{"formula": "Ruddlesden-Popper Sr2TiO4", "sg": "I4/mmm", "case": "-1.5% biaxial strain in the (100) plane", "xc": "B3LYP", "calculated bandgap energy [eV]": 3.81, "observed": "unstrained Sr2TiO4 (I4/mmm): band gap 3.5 eV (powder, UV-Vis against BaSO4)"}
{"formula": "Si5GeN8", "sg": "No. 6", "xc": "PET-OMAD-S (machine-learned potential)", "cell volume per atom [Å³/atom]": 10.8}
{"formula": "WMoS2Se2", "case": "sheet, +2.25% biaxial strain in its plane", "xc": "PBE", "E(ε) − E(0) [meV atom⁻¹]": 13.36, "mean normal membrane stress (tension positive) [N/m]": 3.134}
{"formula": "GaBPAs", "sg": "No. 156", "case": "-2.4% biaxial strain in the (0001) plane, other dimensions held", "xc": "r²SCAN", "mean nearest-neighbour (NN) spacing [Å]": 2.136, "shortest P nearest-neighbour distance [Å]": 2.103, "longest P–X distance (X = first-shell neighbor) [Å]": 2.316}
{"formula": "V6CN2", "sg": "No. 149", "xc": "PET-MAD-S 1.6 (machine-learned potential)", "bulk modulus B [GPa]": 252}
{"formula": "LuCrAsS", "sg": "P4/nmm", "xc": "PET-OMat-S (machine-learned potential)", "remark": "doubtful: it relaxed to a cell whose proportions differ from the given one's by over 8%", "arithmetic mean of the Voigt and Reuss shear moduli [GPa]": 20.28, "Young's modulus (Voigt–Reuss–Hill average) [GPa]": 52.85, "polycrystalline Poisson's ratio ν (Hill average)": 0.303, "isotropic aggregate V_P [km s⁻¹]": 3.224, "transverse sound velocity v_t of the polycrystalline aggregate [km s⁻¹]": 1.713, "Debye characteristic temperature from elastic data [K]": 209.7}
{"formula": "MgO", "sg": "No. 225", "case": "-1.6% biaxial strain in the (111) plane", "xc": "PBEsol", "E(ε) − E(0) [meV atom⁻¹]": 6.088, "⟨σ_∥⟩ (tension positive) [GPa]": -6.671}
{"formula": "B1 NaI", "case": "-1.2% biaxial strain in the (001) plane", "xc": "MACE-MPA-0 (machine-learned potential)", "cell volume per atom [Å³/atom]": 34.3, "observed": "unstrained NaI (Fm-3m): volume 33.90 Å³/atom (diffraction)"}
{"formula": "Ta3W2C5", "sg": "R-3m", "case": "+3.6% shear strain between [1-100] and [11-20]", "xc": "PET-OMat-S (machine-learned potential)", "E(ε) − E(0) [meV atom⁻¹]": 7.462, "σ_shear [GPa]": 5.987}
{"formula": "BiSbTe3", "case": "2D sheet, +0.8% biaxial strain in its plane", "xc": "PBEsol+D3", "ionization energy [eV]": 5.12}
{"formula": "Sc2GaN3", "sg": "Cm", "xc": "PBE", "E_f [eV/atom]": -1.30}
{"formula": "HgZnSe2", "sg": "No. 186", "xc": "r²SCAN+D3(BJ)", "cell volume per atom [Å³/atom]": 25.5}